Computed values

With GGA-PBEsol, we obtain for KLuTe2 (space group #166) a theoretical band gap of 1.15 eV.
With GGA-PBEsol, we obtain for BaIn2Te2Se2 (space group #5) a volume of 33.3 Å³ per atom.
With r²SCAN, we obtain for Co2Si (space group P63/mmc) a density of states within about 0.2 eV of the Fermi level of 0.740 states/eV per atom.
Calculations on Y4PSb3 (space group Cmmm) with mBEEF yield a volume of 28.0 Å³ per atom.
With optB88-vdW, we obtain for 4Hb-TaS2 (space group P63/mmc) a volume of 19.5 Å³ per atom. Experiment gives TaS2 (Fmm2) a volume of 35.06 Å³/atom (diffraction).
With MS1, we obtain for CaSc2HfO6 (space group R-3) a volume of 14.2 Å³ per atom.
With MACE-MPA-0 (machine-learned potential), we obtain for ZrIr2Ga (space group I4/mmm) a volume of 16.0 Å³ per atom.
Calculations on VBiO5 (space group #15) with GGA-PBEsol (remark: doubtful: two programs disagree under PBEsol) yield a mean electron effective mass of 1.38 electron masses.
Calculations on B2AsN (space group #115) with B3PW91 yield a volume of 9.5 Å³ per atom.
With r²SCAN, we obtain for NiAsSe (space group Pmn21) a lowest optical phonon at the zone centre (negative if imaginary) of 114.3 cm⁻¹.
With optPBE-vdW, we obtain for LaRuBN (space group #129) a density of states within about 0.2 eV of the Fermi level of 0.454 states/eV per atom.
Calculations on AlB3Sb3As (space group Cm) with optB86b-vdW yield a density of states within about 0.4 eV of the Fermi level of 0.066 states/eV per atom.